First-principles data

r2SCAN gives Ca1 Co1 N2 Sr1 [C2/m, monoclinic] a thermal-conductivity-weighted median phonon mean free path at 300 K from r2SCAN BTE calculations of 19.1 nm and a proportion of heat-carrying phonon scattering due to four-phonon interactions in an r2SCAN BTE calculation at 300 K of 6.8 %.
BSE on r²SCAN gives monoclinic ZnMoO$_4$ (element: O, site: O2) a BSE core-exciton binding energy of the first O K-edge peak of 1.0 eV and a linear dichroism in O K-edge XAS of 2.11 Mb.
HSE06 predicts that Ba2Ta2O7 [Cmcm] has a formation energy per atom of -3.12 eV atom⁻¹.
HSE06 gives Mg1 O10 P2 Ti2 [P2$_1$/c, monoclinic] a formation energy per atom of -2.83 eV atom⁻¹.
When MoSe2 (2H, P63/mmc) is measured, the density is 6.9 g/cm³. When MoSe2 (3-layer polytype, R3m) is measured, the optical gap is 1.51 eV (nanostructure, 2 layers, photoluminescence). When MoSe2 (P63/mmc) is measured, the smallest direct gap is 1.42 eV (bulk). HSE06+D3 gives MoSe2 [R3m] a calculated minimum direct band gap of 2.11 eV, a calculated band gap with SOC of 1.11 eV, a theoretical density of 7.47 g/cm^3 and a decomposition energy (negative if stable) of -239 meV atom⁻¹.
G₀W₀@r²SCAN (with r²SCAN's spin-orbit coupling added) predicts that Ruddlesden–Popper Ba$_3$Sn$_2$O$_7$ has a calculated lowest direct G₀W₀ quasiparticle gap including SOC of 4.25 eV and a calculated G₀W₀+SOC gap difference E$_g$(direct) − E$_g$(fundamental) of 0.27 eV.
derived from AMSET without the carriers' screening of phonons (r²SCAN's bands fitted to HSE06's, with spin-orbit coupling), and from the phonons' Boltzmann equation (r²SCAN+rVV10) predicts that hexagonal GaS has a peak n-type ZT at 600 K with the lattice thermal conductivity scaled from 300 K of 0.104.
HSE06, on the structure from r²SCAN gives Gd3AlS6 [Cmc21] an ε$_{inf}$ of 5.53.
In experiments on ZnS (F-43m), the linear thermal expansion coefficient is 6.6 10⁻⁶/K (zinc blende, 298 K) and the Grüneisen parameter is -0.14 (zincblende, low-temperature limit, from thermal expansion). r²SCAN+rVV10, quasi-harmonic to first order gives zinc-blende ZnS [F-43m, cubic] a mean linear thermal expansion coefficient at 300 K from r2SCAN of 6.6 ×10⁻⁶ K⁻¹, an average linear thermal expansion coefficient from 300 to 1000 K calculated with r2SCAN of 7.4 ×10⁻⁶ K⁻¹, a mode-averaged Grüneisen parameter at 300 K calculated with the r²SCAN functional of 0.82 and a constant-volume thermal pressure coefficient at 300 K from the r2SCAN functional of 1.57 MPa/K.
r²SCAN with independent particles and HSE06's gap, where absorption reaches 1 per μm predicts that Hg1 Mg1 O2 [R-3m, rhombohedral] (remark: by direct transitions alone, 0.70 eV above the indirect gap) has an optical absorption edge taken at α = 1 μm⁻¹ of 4.00 eV.
r²SCAN+U predicts that Na$_4$Fe(As$_3$O$_9$)$_2$·4H$_2$O [P-1, triclinic] has a formation energy per atom of -1.47 eV atom⁻¹.
r2SCAN predicts that Ca5Mo2N7 [P-1] has an elastic shear modulus of 42 GPa and a modulus of elasticity of 108 GPa.
HSE06 with spin-orbit coupling where it matters, at 300 K gives Ga4 Ge1 Sb2 Te1 [I-42m, tetragonal] an electron density-of-states effective mass (HSE06) of 0.27 mₑ.
r2SCAN predicts that Ga1 In1 O2 [Ima2, orthorhombic] has a r2SCAN electronic dielectric constant of 8.62.
r2SCAN predicts that N1 Pb1 Ti3 [Cmcm, orthorhombic] has a formation energy per atom of -0.94 eV atom⁻¹.
r2SCAN predicts that Ag1 Ca2 Pd2 [Immm, orthorhombic] has a formation energy per atom of -0.61 eV atom⁻¹.
Boltzmann equation in r²SCAN, with Hg's mass set to 40 gives Gd2 Hg1 O4 [C2/m, monoclinic] (temperature: 300, mass of: Hg, mass: 40.0) (remark: without scattering by spins) a b-direction κ$_{ph}$ at 300 K from the Peierls–Boltzmann equation at the r²SCAN level, with one element assigned a different atomic mass of 6.90 W/m·K and a κ$_{ph}$ ∥ c (300 K, phonon BTE, DFT-r2SCAN, modified mass for one element) of 5.36 W/m·K.
r²SCAN+rVV10 gives an Au1 In3 Pd4(112) slab [P4/mmm, tetragonal] a work function Φ of 4.69 eV.
r²SCAN with spin-orbit coupling, by independent particles and with the shift to HSE06's gap, at long wavelengths gives 2H-MoTe$_2$ (gap: HSE06, wavelength: 589, thickness: 500) a zero-frequency IPA refractive index n(0) including spin–orbit interaction of 3.94 and a zero-frequency IPA birefringence including spin–orbit interaction of 0.726.
r2SCAN predicts that B3 Ru7 [P6$_3$mc, hexagonal] has a frequency of the highest optical mode at q = 0 neglecting LO–TO splitting of 650 cm⁻¹.
r2SCAN predicts that F6 O4 Pb1 Zr3 [Fm-3m, cubic] has an elastic shear modulus of 73 GPa and a modulus of elasticity of 193 GPa.
r²SCAN+rVV10 gives BaLa2O4 [Pnma] a theoretical density of 6.45 g/cm^3, a decomposition energy (negative if stable) of -12 meV atom⁻¹ and a cohesive energy per atom of 6.65 eV atom⁻¹.
r²SCAN+rVV10 predicts that Li1 Sb4 Te7 [P3m1, trigonal] has a formation energy per atom of -0.18 eV atom⁻¹.
G₀W₀@r²SCAN (with r²SCAN's spin-orbit coupling added) gives As1 Os1 P1 [P2/m, monoclinic] a calculated lowest direct G₀W₀ quasiparticle gap including SOC of 1.25 eV and a calculated G₀W₀+SOC gap difference E$_g$(direct) − E$_g$(fundamental) of 0.23 eV.